DFT results

r2SCAN gives a 2D sheet of α-Hg2MoO4 (C2/c) (layer number N = 1) a VBM depth below vacuum of 7.30 eV.
PBE+D3(BJ) predicts that the alpha-LiAlO2 (11-20) surface (7.1-Å-thick slab) has a VBM depth below vacuum of 5.66 eV.
PBEsol predicts that the Sn3SeTe2 (11-20) surface (P-3m1) (4.4-Å-thick slab) has a VBM depth below vacuum of 4.72 eV.
rev-vdW-DF2 gives a 2D sheet of MoSeTe (P6_3mc) (3L) (remark: doubtful) a VBM depth below vacuum of 5.73 eV.
rev-vdW-DF2 predicts that a 2D sheet of 1T-PtSSe (3L) (remark: doubtful) has a VBM depth below vacuum of 5.72 eV.
PBE predicts that the (001) facet of niningerite (MgS) (7.8-Å-thick slab) has a VBM depth below vacuum of 5.56 eV.
PBE gives a 2D sheet of ordered W0.5Mo0.5Te2 (Pmmn) (2L) a VBM depth below vacuum of 4.04 eV.
PBE gives the (11-20) surface of Cd2SeTe (P3m1) (6.7 Å film) a VBM depth below vacuum of 5.40 eV.
LDA gives the Zr2IrAuSn2 (11-20) surface (R3m) (4.5-Å-thick slab) a VBM depth below vacuum of 4.16 eV.
r2SCAN gives the beta-Sn3N4 (0001) surface (3.4-Å-thick slab) a VBM depth below vacuum of 6.28 eV. Experiment gives Sn3N4 (Fd-3m) an ionisation energy of 5.9 eV (film).
AM05 gives the (10-10) surface of Ba3NBi (P63/mmc) (6.7 Å film) a VBM depth below vacuum of 2.36 eV.
PBE+rVV10L predicts that a 2D sheet of Bi2Te3 (R-3m) (layer number N = 1) has a VBM depth below vacuum of 5.43 eV. As measured, Bi2Te3 (R-3m) has an ionisation energy of 5.3 eV (photoemission threshold).
r2SCAN gives the LiSbTe2 (100) surface (P-42_1m) (11.0-Å-thick slab) a VBM depth below vacuum of 4.97 eV.
PBEsol predicts that the Li2HOI (001) surface (Pnma) (6.5-Å-thick slab) has a VBM depth below vacuum of 6.01 eV.
r2SCAN gives the (100) surface of ZrO2 (C2/m) (12.6 Å film) a VBM depth below vacuum of 7.44 eV.
PBE predicts that the B3 ZnO (110) surface (4.9-Å-thick slab) has a VBM depth below vacuum of 5.89 eV. When ZnO (P63mc) is measured, the ionisation energy is 7.3 eV (n-type, depends on adsorbed gases).
rev-vdW-DF2 predicts that a 2D sheet of SnBiSbTe4 (R3m) (2L) (remark: doubtful) has a VBM depth below vacuum of 5.03 eV.
PBE+D3(BJ) predicts that a sheet of Mg4H2O5 (P-3m1) (2 layers) has a VBM depth below vacuum of 3.63 eV.
PBEsol gives the Cd3F2Br4 (100) surface (I4/mmm) (7.9-Å-thick slab) a VBM depth below vacuum of 7.13 eV.
WC predicts that the InTe (110) surface (C2/m) (16.6-Å-thick slab) has a VBM depth below vacuum of 4.97 eV.
rev-vdW-DF2 gives a 2D sheet of ordered InTe0.5Se0.5 (P6_3mc) (2L) (remark: doubtful) a VBM depth below vacuum of 5.29 eV.
HSE06 predicts that a 2D sheet of ordered ZrSnS2.5Se1.5 (remark: doubtful) has a VBM depth below vacuum of 6.48 eV.
PW91 predicts that the SnS2 (001) surface (Fd-3m) (13.2-Å-thick slab) has a VBM depth below vacuum of 6.05 eV. As measured, SnS2 (2H polytype, hexagonal layered, P-3m1) has an ionisation energy of 6.44 eV (single crystal, (001) face, 300 K, XPS valence band and secondary electron cut-off).
PBE+D3(BJ) predicts that a 2D sheet of ordered PtSSe0.5Te0.5 (P3m1) (layer number N = 1) (remark: doubtful) has a VBM depth below vacuum of 5.84 eV.